Calculated properties

| crystal | symmetry | case | measured | method | remark | result |
|---|---|---|---|---|---|---|
| WNbCN | P4/mmm | on the lattice of CrNbCN | - | DFT (r2SCAN) | - | average DOS within approximately ±0.4 eV of the Fermi level 0.458 states/eV per atom |
| Pd2NCl | P-6m2 | - | - | rev-vdW-DF2 | - | average DOS within approximately ±0.4 eV of the Fermi level 0.881 states/eV per atom |
| Rb₆Bi₂SC₄O₁₆ | Fd-3 | - | - | DFT (r2SCAN) | - | average DOS within approximately ±0.4 eV of the Fermi level 0.189 states/eV per atom |
| CoPd₄In₃ | P2/m | - | - | DFT (PBEsol) | - | average DOS within approximately ±0.4 eV of the Fermi level 0.634 states/eV per atom; largest single-site spin moment (m_max) 1.229 μ_B |
| V2Ga3Si | Fdd2 | - | - | r²SCAN-L | - | average DOS within approximately ±0.4 eV of the Fermi level 0.669 states/eV per atom |
| Y4RuNi3 | I4/mmm | -1.5% biaxial strain in the (001) plane | - | hybrid DFT (HSE06) | - | average DOS within approximately ±0.4 eV of the Fermi level 0.470 states/eV per atom |
| Ba3MnSb2O6 | P-3m1 | at 9 GPa | - | DFT-LDA | - | average DOS within approximately ±0.4 eV of the Fermi level 0.185 states/eV per atom; spin polarization P close to the Fermi level 22.52 %; largest single-site spin moment (m_max) 4.002 μ_B |
| TiHfSn₂S₈ | P2/m | on the lattice of TiVSn2S8 | - | DFT-LDA | - | average DOS within approximately ±0.4 eV of the Fermi level 0.214 states/eV per atom |
| NbMoWReSe₈ | Pmm2 | - | - | rVV10 | - | average DOS within approximately ±0.4 eV of the Fermi level 0.473 states/eV per atom |
| As2Ir2O7 | Fd-3m | - | - | DFT (r2SCAN) | - | average DOS within approximately ±0.4 eV of the Fermi level 0.322 states/eV per atom |
| Mn₃Co₂Pt₃Ni₄ | P2/m | +1.12% shear strain between [100] and [010] | - | DFT (PBEsol) | - | average DOS within approximately ±0.4 eV of the Fermi level 1.263 states/eV per atom; spin polarization P close to the Fermi level 7.52 %; largest single-site spin moment (m_max) 3.227 μ_B; E_strain 0.525 meV/atom; shear stress τ 1.252 GPa |
| SrCaPtCuAl4 | P1 | - | - | DFT (PBEsol) | - | average DOS within approximately ±0.4 eV of the Fermi level 0.425 states/eV per atom; ΔE relative to the Amm2 configuration 3.478 meV/atom |
| NbRu₂Al | Pm-3m | - | - | hybrid DFT (HSE06) | - | average DOS within approximately ±0.4 eV of the Fermi level 0.173 states/eV per atom |
| Cr4CP3 | C2 | at 12 GPa | - | optB88-vdW | - | average DOS within approximately ±0.4 eV of the Fermi level 0.617 states/eV per atom |
| HgInGa₄Se₈ | P-42m | - | - | hybrid DFT (HSE06) | - | average DOS within approximately ±0.4 eV of the Fermi level 0.237 states/eV per atom |
| Pd₁₀Au₂In₃Bi | Pmmm | - | - | DFT (r2SCAN) | - | average DOS within approximately ±0.4 eV of the Fermi level 0.306 states/eV per atom |
| ZrMo2Si3C6 | P3m1 | - | - | revTPSS | - | average DOS within approximately ±0.4 eV of the Fermi level 0.320 states/eV per atom |
| In₂GaAs₃ | C2/m | -2% biaxial strain in the (001) plane | - | TASK | - | average DOS within approximately ±0.4 eV of the Fermi level 0.259 states/eV per atom |
| Ge₆Si₅C₅ | Cm | - | - | DFT (PBEsol) | - | average DOS within approximately ±0.4 eV of the Fermi level 0.233 states/eV per atom |
| In₄SeS | R-3m | at 2 GPa | - | DFT (r2SCAN) | - | average DOS within approximately ±0.4 eV of the Fermi level 0.321 states/eV per atom |
| Sr₂NiTaO₆ | Fm-3m | no spin | - | MS-PBEl | - | average DOS within approximately ±0.4 eV of the Fermi level 0.301 states/eV per atom; relative energy E_rel (FM-initialized state taken as zero) 394.7 meV per Ni atom |
| AlB2-type CrB2 | P6/mmm | +1% uniaxial strain along [0001], other dimensions held | unstrained CrB2 (hexagonal C32 (AlB2-type), P6/mmm): ordered moment = 0.5 μB (single crystal, for Cr, neutron scattering) | LAK | - | average DOS within approximately ±0.4 eV of the Fermi level 0.439 states/eV per atom; largest single-site spin moment (m_max) 2.270 μ_B |
| RuCo2IrRh2Al6 | Pmm2 | Pmm2 order with 33% unlike pairs | - | HSEsol | - | average DOS within approximately ±0.4 eV of the Fermi level 0.139 states/eV per atom |
| Te3P4 | R-3m | - | - | DFT-LDA | doubtful | average DOS within approximately ±0.4 eV of the Fermi level 0.238 states/eV per atom |
| AlMn | P4/mmm | - | AlMn (τ, P4/mmm): ordered moment = 1.94 μB (for Mn) | WC | not the ground state | average DOS within approximately ±0.4 eV of the Fermi level 1.379 states/eV per atom; largest single-site spin moment (m_max) 1.635 μ_B |
| Zr₂WReS₈ | Pmm2 | - | - | DFT-LDA | - | average DOS within approximately ±0.4 eV of the Fermi level 0.431 states/eV per atom |
| Zr₂SnTiTe₈ | C2/m | - | - | rev-vdW-DF2 | - | average DOS within approximately ±0.4 eV of the Fermi level 0.488 states/eV per atom |
| InGa₅P₂Sb₄ | P3m1 | on the lattice of InGa5P2As4 | - | DFT-LDA | - | average DOS within approximately ±0.4 eV of the Fermi level 0.106 states/eV per atom |
| V₃Mn₂ReCo₃Pt₃ | P-1 | +0.75% biaxial strain in the (100) plane | - | DFT (r2SCAN) | doubtful | average DOS within approximately ±0.4 eV of the Fermi level 0.710 states/eV per atom; spin polarization P close to the Fermi level -39.09 %; largest single-site spin moment (m_max) 3.589 μ_B; E_strain 1.797 meV/atom; mean in-plane stress σ∥ (positive = tensile) 2.730 GPa |
| Fe₅Pt₆Co | Cmmm | - | - | DFT (r2SCAN) | - | average DOS within approximately ±0.4 eV of the Fermi level 0.530 states/eV per atom; spin polarization P close to the Fermi level -49.27 %; largest single-site spin moment (m_max) 3.351 μ_B |
| Pt₅Ga₃ | Pbam | -3% uniaxial strain along [001] | - | DFT (r2SCAN) | - | average DOS within approximately ±0.4 eV of the Fermi level 0.264 states/eV per atom; E_strain 5.363 meV/atom; axial stress under uniaxial loading (tensile positive) -3.555 GPa |
| ZrCoGe | Pnma | -1% uniaxial strain along [010] | - | hybrid DFT (HSE06) | - | average DOS within approximately ±0.4 eV of the Fermi level 0.455 states/eV per atom; E_strain 1.095 meV/atom; axial stress under uniaxial loading (tensile positive) -2.205 GPa |